Computed values

Compound	Space group	System	Method	Remark	ε_inf	experimental value
stolzite (PWO)	-	-	RPBE	-	4.49	electronic permittivity 4.3 (single crystal, in the basal plane, 293 K, infrared reflectivity oscillator fit)
phenakite-type lithium molybdate	-	-	PBE+U	-	2.83	-
rock-salt cobalt(II) oxide	-	cell and ions relaxed in r2SCAN+U	HSE	on the structure from r²SCAN+U	4.91	electronic permittivity 5.3 (295 K)
cubic sodium chlorate	-	-	revPBE+D3	-	2.35	electronic permittivity 2.26 (square of refractive index, labelled sodium D line)
Ba5Nb4O15	P-3m1	-	B3LYP	-	4.31	-
magnesite (magnesium carbonate)	-	-	r²SCAN0	-	2.56	-
Be2(BO3)(OH)	Pbca	-	GGA-PBEsol	-	2.69	-
α-sodium molybdate	-	-	PBE+U	-	2.87	-
wolframite-type manganese tungstate	-	-	DFT-LDA	-	14.3	electronic permittivity 5.59 (monoclinic wolframite-type, single crystal, along a, 10 K, polarized infrared reflectivity)
cubic diamond (carbon)	-	-	r²SCAN+D3	-	5.77	electronic permittivity 5.7
lithium triniobate	P2_1/c	-	BLYP	-	5.38	-
B3 beryllium telluride	-	-	r²SCAN+D3	-	6.92	electronic permittivity 7 (zinc blende, 298 K, infrared reflection)
pyrite iron(II) disulfide	-	-	GGA-PBE	-	20.4	electronic permittivity 21.32 (infrared reflectivity oscillator fit)
Ba2TiGe2O8	Cmm2	-	B3LYP	-	3.08	-
olivine-type lithium magnesium phosphate	-	-	RPBE	-	2.65	-
geikielite (magnesium titanate)	-	-	r²SCAN0	-	3.92	-
spinel sodium tungstate	-	-	BLYP	-	2.75	-
phenakite (beryllium silicate)	-	-	BLYP	-	2.82	-
rock-salt rubidium fluoride	Fm-3m	r²SCAN-relaxed geometry	HSE	on the structure from r²SCAN	1.99	electronic permittivity 1.9 (table mostly at 300 K)
gadolinium cuprate	I4/mmm	r²SCAN-relaxed geometry	PBEsol+U	on the structure from r²SCAN	6.91	electronic permittivity 5.9 (single crystal, in the basal plane, 300 K, infrared reflectance)
monoclinic aluminum molybdate	-	-	r²SCAN	-	3.08	-
rock-salt SrSe	Fm-3m	on the r2SCAN+D4 structure	r²SCAN	-	4.70	electronic permittivity 4.9 (rock-salt)
cubic SrF2	Fm-3m	-	DFT-LDA	-	2.33	electronic permittivity 2.07 (on a single crystal)
perovskite samarium scandate	-	-	HSE06+D3	-	4.20	-